{"compound": "Mg2SnSiN4", "space_group": "I-4", "method": "DFT-LDA", "directionally averaged hole effective mass (harmonic mean) [m_e]": 1.072}
{"compound": "Zr2HfTaGe4 (zirconium hafnium tantalum germanide)", "space_group": "Pmmm", "method": "DFT (PBE)", "V/N [Å3/atom]": 18.6}
{"compound": "YSc4InN6 (yttrium scandium indium nitride)", "space_group": "C2/m", "method": "DFT (PBEsol)", "remark": "doubtful", "electron band mass [m_e]": 0.31}
{"compound": "CoAl3 intermetallic", "space_group": "R-3m", "method": "PET-OMat-S (machine-learned potential)", "Hill shear modulus [GPa]": 51.28, "polycrystalline Young's modulus (Hill) [GPa]": 132.0, "elastic modulus C11 [GPa]": 167.3, "elastic modulus C12 [GPa]": 76.43, "elastic modulus C13 [GPa]": 60.22, "elastic modulus C33 [GPa]": 200.9}
{"compound": "Sr2BiNbO6 (strontium bismuth niobium oxide)", "space_group": "P4/mmm", "method": "DFT (PBE)", "V/N [Å3/atom]": 15.6}
{"compound": "Sn5MgO6 (tin magnesium oxide)", "space_group": "P4mm", "method": "PBE+D3(BJ)", "electron band mass [m_e]": 0.34}
{"compound": "PbSiGe2", "space_group": "P3m1", "system": "under 1.5 GPa pressure", "method": "DFT (PBEsol)", "theoretical bandgap [eV]": 0.00}
{"compound": "Cd2SeTe", "space_group": "R3m", "method": "MACE-MPA-0 (machine-learned potential)", "elastic modulus C44 [GPa]": 10.73, "VRH Poisson's ratio": 0.341, "longitudinal acoustic velocity (polycrystalline average) [km/s]": 3.162, "transverse acoustic velocity vT in polycrystalline form [km/s]": 1.553, "Debye characteristic temperature from elastic data [K]": 161.2}
{"compound": "SnSiGe2", "space_group": "R-3m", "system": "(0001) plane strained biaxially by +1.5%", "method": "DFT (PBE)", "DOS within ~0.2 eV of EF [states/eV per atom]": 0.163, "strain-induced change in total energy [meV/atom]": 3.637, "mean biaxial stress (tension positive) [GPa]": 1.506}
{"compound": "Bi2O2BrI", "space_group": "P4mm", "method": "PBE+D3(BJ)", "cell parameter a [Å]": 3.967, "lattice parameter c [Å]": 8.651, "mass per unit volume [g/cm³]": 8.011, "mean nearest-neighbor separation [Å]": 2.656}
{"compound": "NbWV2O8 (niobium tungsten vanadium oxide)", "space_group": "P2/m", "system": "uniaxial [100] strain of -0.75%", "method": "DFT (PBE)", "DOS within ~0.4 eV of EF [states/eV per atom]": 0.498, "spin polarization near the Fermi level [%]": 69.49, "largest local magnetic moment (spin contribution) [μ_B]": 1.632, "strain-induced change in total energy [meV/atom]": 0.318, "uniaxial stress σ (positive in tension) [GPa]": -1.103}
{"compound": "Sn5GeSi4", "space_group": "Imm2", "system": "(001) plane strained biaxially by -1%", "method": "PET-OMat-S (machine-learned potential)", "V/N [Å3/atom]": 27.9}
{"compound": "SnGeSeTe", "space_group": "R3m", "method": "optB88-vdW", "lowest optical phonon frequency at Γ (imaginary shown as negative) [cm^-1]": 56.83}
{"compound": "alpha′-Ag3In", "method": "r2SCAN meta-GGA", "cell parameter a [Å]": 4.188, "mass per unit volume [g/cm³]": 9.911, "mean nearest-neighbor separation [Å]": 2.961, "experimental value": "a = 4.144 Å (diffraction)"}
{"compound": "Pb2ZrTiO6", "space_group": "R3m", "method": "r2SCAN meta-GGA", "remark": "doubtful: it includes the strain energy of another functional's geometry", "ΔEf [eV per atom]": -2.66}
{"compound": "Hf2ZrMoN4", "space_group": "P3m1", "method": "DFT (PBEsol)", "DOS within ~0.2 eV of EF [states/eV per atom]": 0.396}
{"compound": "BaTaO3 (barium tantalum oxide)", "space_group": "Pm-3m", "method": "PET-OMAD-S (machine-learned potential)", "lowest optical phonon frequency at Γ (imaginary shown as negative) [cm^-1]": 114.3}
{"compound": "Hg2P3Cl", "space_group": "C2/c", "system": "uniaxial [100] strain of +0.8%", "method": "PET-OMAD-S (machine-learned potential)", "V/N [Å3/atom]": 21.6}
{"compound": "InGaAs2", "space_group": "P3m1", "method": "HSE06 hybrid DFT", "theoretical bandgap [eV]": 0.44, "experimental value": "Ga0.5In0.5As (alloy, F-43m): band gap = 0.72 eV (polycrystal, 300 K, direct, n = 5e16 to 2.5e18 cm-3, photoconductivity)"}
{"compound": "Al4P3As", "space_group": "Pmm2", "method": "GFN1-xTB (tight binding)", "lowest optical phonon frequency at Γ (imaginary shown as negative) [cm^-1]": 80.24}
{"compound": "Sn8S3Se3Te2", "space_group": "Pm", "system": "uniaxial [100] strain of +3%", "method": "optB88-vdW", "V/N [Å3/atom]": 30.9}
{"compound": "InSnTe2 (indium tin telluride)", "space_group": "P4/mmm", "system": "(001) plane strained biaxially by +1%", "method": "TPSS", "DOS within ~0.2 eV of EF [states/eV per atom]": 0.417, "mean Fermi velocity ⟨vF⟩ [10⁵ m/s]": 5.945, "strain-induced change in total energy [meV/atom]": 0.922, "mean biaxial stress (tension positive) [GPa]": 0.895}
{"compound": "HfTe2", "space_group": "P-3m1", "method": "optB88-vdW", "DOS within ~0.2 eV of EF [states/eV per atom]": 0.184, "mean Fermi velocity ⟨vF⟩ [10⁵ m/s]": 3.739}
{"compound": "K3FeF6 (potassium iron fluoride)", "space_group": "Fm-3m", "method": "PBE+U", "ΔEf [eV per atom]": -2.93}